Crystal, Symmetry, Functional, Remark, Volume per atom [Å^3/atom], measured
Hf2CoAu, P21/m, SevenNet-l3i5 (machine-learned potential), -, 18, -
AlNi5, Pmmn, SevenNet-0 (machine-learned potential), -, 11, -
Ti2Si3C5, Cm, r²SCAN, -, 11, -
Cr7NiMo8B8, Cm, PBEsol, -, 11, -
Ga2ScAlO6, R3, HSE06, -, 10, -
TlAsTe2, R-3m, PBEsol, doubtful: it relaxed to a cell whose proportions differ from the given one's by over 8%, 29, -
Hf10NiPd, C2/m, SevenNet-0 (machine-learned potential), doubtful: it relaxed to a cell whose proportions differ from the given one's by over 8%, 21, -
SrCaSi, P4/nmm, optPBE-vdW, -, 31, SrCaSi (Pnma): volume = 30.63 Å³/atom (diffraction)
CoTiGe, Pnma, HSE06, -, 13, -
Ni4ZrTi2Si4, Immm, vdW-DF2, -, 14, -
MgCu2TiS4, I-4, HSE06, -, 20, -
ScFe2CP, Cmcm, PBEsol, -, 11, -
CuZn3S4, P-43m, LDA, -, 18, -
Ni2TiZrGe2, R3m, r²SCAN+rVV10, -, 16, -
OsCuSr2O6, I4/m, SevenNet-0 (machine-learned potential), -, 13, -
Ba3PbMg2F12, Amm2, PBEsol, -, 15, -